Computed values

Formula	Space group	Case	Method	Result	expt.
MgRh<sub>6</sub>GeAs<sub>3</sub>	P-6m2	-	r2SCAN meta-GGA	electrical resistivity due to phonon scattering at 300 K in the direction of highest conductivity (r²SCAN plus any spin-orbit coupling correction) 63.90 μΩ cm	-
SrMg<sub>2</sub>Ga<sub>2</sub>N<sub>4</sub>	Cm	-	HSE06 hybrid DFT	HSE06 BTE lattice thermal conductivity κ<sub>L</sub> in the best-conducting direction at 300 K 13.13 W/(m·K); relative increase in HSE06 κ<sub>ph</sub> at T = 300 K with all elements monoisotopic 1.77 %	-
parsonsite (Pb<sub>2</sub>UO<sub>2</sub>(PO<sub>4</sub>)<sub>2</sub>)	-	-	r2SCAN meta-GGA	atomic volume 16 Å³ per atom	volume = 15.35 Å³/atom (diffraction)
RbSm<sub>3</sub>F<sub>10</sub>	Fm-3m	-	r2SCAN meta-GGA	incompressibility 90 GPa	-
HfZrC<sub>2</sub>	R-3m	spin-orbit: if heavy	Ziman's formula (on r²SCAN's electron-phonon coupling, with PBEsol's spin-orbit correction)	temperature coefficient of the phonon-limited resistivity at 300 K (r2SCAN, with any spin-orbit correction) 0.508 % per K	-
BeCdGe<sub>2</sub>Sb<sub>4</sub>	I-4	-	r2SCAN meta-GGA	shear modulus 31 GPa; elastic modulus 77 GPa	-
Ni2Ge3O8	C2/m	-	r²SCAN+U	mean free path at which the normalized cumulative κ<sub>ph</sub> reaches 0.5 at 300 K in r²SCAN+U BTE calculations 102.5 nm; Γ<sub>4ph</sub>/Γ<sub>total</sub> of heat-carrying phonons at 300 K (r2SCAN+U, BTE) 2.9 %; Δκ<sub>lat</sub>/κ<sub>lat</sub> on full isotopic enrichment of every element (r2SCAN+U, 300 K) 2.1 %	-
Ta2Pt3Se8	Pbam	-	r2SCAN meta-GGA	shear modulus 19 GPa; elastic modulus 47 GPa	-